Simulation summary

With r2SCAN+rVV10, we obtain for rhombohedral boron monosulfide in R3m a calculated bandgap energy of 2.22 eV. Measurements on BS (rhombohedral (r-BS), R-3m) find an optical gap of 3.1 eV (powder, absorption onset at 400 nm, p-type, UV-vis absorption).

Calculations on triclinic CaMn4Si5O15 in P-1 with HSE06 yield a calculated bandgap energy of 4.35 eV.

Calculations on rhombohedral Cs2Rb3CuSb2 in R-3m with HSE06 yield a calculated bandgap energy of 1.60 eV.

With HSE06, we obtain for monoclinic Ra2Cu2PuS5 in C2/m a calculated bandgap energy of 0.65 eV.

With HSE06, we obtain for CaNbSi2O7 in C2 a calculated bandgap energy of 2.15 eV.

With HSE06, we obtain for rhombohedral Sr10N5Br4Cl in R-3m a calculated bandgap energy of 2.91 eV.

Calculations on monoclinic HfTiCo2Sb2 in Pm with r2SCAN yield a calculated bandgap energy of 1.23 eV.

Calculations on Cd3AsBrCl2 in Pm with HSE06 yield a calculated bandgap energy of 1.72 eV.

With HSE06, we obtain for monoclinic CuCrHfS4 in P2_1/m a calculated bandgap energy of 0.00 eV.

Calculations on tetragonal Ba3SrAm2Ir2O12 in P-4 with r2SCAN yield a calculated bandgap energy of 0.00 eV.

Calculations on triclinic BaFe2(PO4)2 in P1 with GW (G0W0 from HSE06) yield a calculated bandgap energy of 4.79 eV. Measurements on BaFe2(PO4)2 (R-3) find an optical gap of 1.5 eV (optical spectroscopy).

Calculations on Au2AgSb in Pmc21 with HSE06 yield a calculated bandgap energy of 0.00 eV.

With HSE06, we obtain for C10H12N4O in P2/c a calculated bandgap energy of 2.42 eV.

Calculations on CaPuO2I in P21/m with r2SCAN+U yield a calculated bandgap energy of 1.65 eV.

Calculations on hexagonal Nb3VS6 in P6_322 with HSE06 yield a calculated bandgap energy of 0.09 eV.

Calculations on trigonal zinc monosulfide in P3m1 with GW (G0W0 from r2SCAN) yield a calculated bandgap energy of 3.68 eV. As measured, ZnS (phase not stated) has a band gap of 3.54 eV (298 K).

Calculations on NiNb2O6 in P321 with r2SCAN+U yield a calculated bandgap energy of 2.90 eV. Experiment gives NiNb2O6 (columbite-type orthorhombic, Pbcn) a band gap of 2.2 eV.

Calculations on cubic Rb2NaGdF6 in Fm-3m with HSE06 yield a calculated bandgap energy of 8.35 eV.

With r2SCAN, we obtain for Ag8In4Ga in Pmm2 a calculated bandgap energy of 0.00 eV.

With HSE06, we obtain for trigonal RbAgCeCl6 in P-31c a calculated bandgap energy of 2.09 eV.

With HSE06, we obtain for Sr2Ca2Mn3FeO12 in Pm a calculated bandgap energy of 0.00 eV.

Calculations on W2MoS6 in P-6m2 with HSE06 yield a calculated bandgap energy of 1.42 eV.

With HSE06, we obtain for NaFeV2O7 in C2 a calculated bandgap energy of 3.72 eV.

With r2SCAN, we obtain for tetragonal Ag6AuBi in P4/mmm a calculated bandgap energy of 0.00 eV.